r²SCAN+D3(BJ)-ATM+SOC predicts that InPd<sub>2</sub>Te (space group P-6m2) has a ΔE<sub>f</sub> of -0.46 eV/atom. SCAN+rVV10 gives SnLi<sub>2</sub>GeS<sub>4</sub> (space group Cm) (-1% biaxial strain in the (100) plane) (remark: doubtful) a hole conductivity effective mass (directional harmonic mean) of 0.630 m_0. DFT-r2SCAN predicts that LaZn (space group Pm-3m) has a density of states N(E) averaged over approximately E<sub>F</sub> ± 0.2 eV of 1.016 states/eV per atom and an average v<sub>F</sub> of 3.999 10⁵ m/s. HSE06+BSE gives scheelite WSrO<sub>4</sub> (space group I4<sub>1</sub>/a) a binding energy of the lowest Q = 0 exciton of 1.858 eV, a photon energy of the first optically allowed exciton resonance of 4.588 eV and a refractive index at 589 nm including excitonic effects of 1.938. As measured, WSrO4 (I41/a) has a refractive index of 1.8696 (scheelite, at 546.1 nm, in the basal plane). MS-PBEl gives Al<sub>2</sub>Li<sub>3</sub>La (space group P6/mmm) a ΔE<sub>f</sub> of -0.11 eV/atom. DFT-HSE06 gives Al<sub>4</sub>NP<sub>2</sub>Sb (space group Pm) (Pm order with 46% unlike pairs) a density of states N(E) averaged over approximately E<sub>F</sub> ± 0.4 eV of 0.096 states/eV per atom. DFT-HSE06 gives RbKLiP (space group P63mc) a ΔE<sub>f</sub> of -0.33 eV/atom. DFT-r2SCAN predicts that GaZr<sub>4</sub>SiC<sub>2</sub> (space group P-6m2) has a cell parameter a of 3.333 Å, a c lattice constant of 13.81 Å, a mass density of 6.081 g/cm^3, an average nearest-neighbor distance ⟨d<sub>NN</sub>⟩ of 2.456 Å, a shortest Zr–neighbor distance in the first coordination shell of 2.299 Å and a first-shell Zr bond distance (max.) of 2.318 Å. DFT-HSE06 gives Zn<sub>5</sub>Hg<sub>2</sub>Se<sub>7</sub> (space group I-4m2) a volume of 24.8 Å^3/atom. r²SCAN+rVV10 gives SnSiC2 (space group R3m) (on the lattice of GeSiC2) (remark: without LO-TO splitting) a highest-frequency Γ mode without LO–TO splitting of 1062 1/cm. EAM (force field) predicts that CuFeZr<sub>3</sub> (space group Fmmm) has a lowest optical phonon frequency at Γ (imaginary shown as negative) of 10.98 1/cm. MACE-MPA-0 (machine-learned potential) predicts that Ga<sub>2</sub>Ir<sub>2</sub>Fe<sub>2</sub>AlZr (space group P-4m2) has an elastic stiffness coefficient c<sub>44</sub> of 86.46 GPa, a Poisson's ratio from the Hill-averaged bulk and shear moduli of 0.330, a polycrystalline longitudinal sound velocity of 4.945 km s⁻¹, an isotropic aggregate V<sub>S</sub> of 2.492 km s⁻¹ and a Debye temperature from elastic wave velocities of 342.3 K. DFT-r2SCAN predicts that Cd<sub>4</sub>OS<sub>3</sub> (space group Pmn2<sub>1</sub>) (+3% uniaxial strain along [100], other dimensions held) (remark: doubtful: two programs disagree under PBEsol) has a ΔE vs. the undeformed cell of 5.667 meV atom⁻¹. r²SCAN+SOC predicts that W<sub>4</sub>C<sub>3</sub> (space group R-3m) (on the lattice of V4C3) has a density of states N(E) averaged over approximately E<sub>F</sub> ± 0.2 eV of 0.393 states/eV per atom. PET-MAD-S 1.6+D3(BJ) (machine-learned potential) gives MgAg2SnTe4 (space group Fmm2) a volume of 33.0 Å^3/atom. PET-OMat-S (machine-learned potential) gives ordered Cd<sub>0.6</sub>Zn<sub>0.4</sub>Te (space group Cm) a volume of 33.5 Å^3/atom. MACE-MPA-0 (machine-learned potential) predicts that Pb<sub>5</sub>Pt<sub>2</sub> (space group R-3m) has an elastic stiffness coefficient c<sub>44</sub> of 21.91 GPa, a Poisson's ratio from the Hill-averaged bulk and shear moduli of 0.382, a polycrystalline longitudinal sound velocity of 2.363 km s⁻¹, an isotropic aggregate V<sub>S</sub> of 1.034 km s⁻¹ and a Debye temperature from elastic wave velocities of 114.5 K. DFT-PBEsol predicts that AgSO3 (space group P21/m) has a G<sub>H</sub> of 16.84 GPa, an E<sub>VRH</sub> of 45.27 GPa, a Poisson's ratio from the Hill-averaged bulk and shear moduli of 0.344, a polycrystalline longitudinal sound velocity of 3.740 km s⁻¹ and an isotropic aggregate V<sub>S</sub> of 1.823 km s⁻¹. HSEsol gives Ag<sub>3</sub>Ti<sub>2</sub> (space group I4/mmm) (at 15 GPa) a net magnetic moment μ of 0.42 Bohr magnetons per atom. DFT-PBEsol predicts that CsMg3ZnNAs2 (space group Pmm2) has a ΔE<sub>f</sub> of -0.40 eV/atom. r²SCAN-L predicts that ZrHf<sub>3</sub>C<sub>2</sub>S<sub>2</sub> (space group P-6m2) (P-6m2 order with 20% unlike pairs) has a density of states N(E) averaged over approximately E<sub>F</sub> ± 0.4 eV of 0.215 states/eV per atom. PET-OMat-S (machine-learned potential) predicts that Nb5Mn4Co (space group P4/mmm) has a bulk modulus B<sub>0</sub> of 197 GPa. DD-RSH-CAM predicts that N (space group C2/m) (at 1.5 GPa) has a calculated electronic band gap of 14.25 eV. As measured, N2 (Pa-3) has an optical gap of 8.5 eV (film, 6 K, VUV absorption). DFT-PBEsol predicts that Cu<sub>4</sub>CaSrO<sub>4</sub> (space group I-4m2) (+2.25% shear strain between [100] and [001]) has an electron effective mass of 0.26 m_0.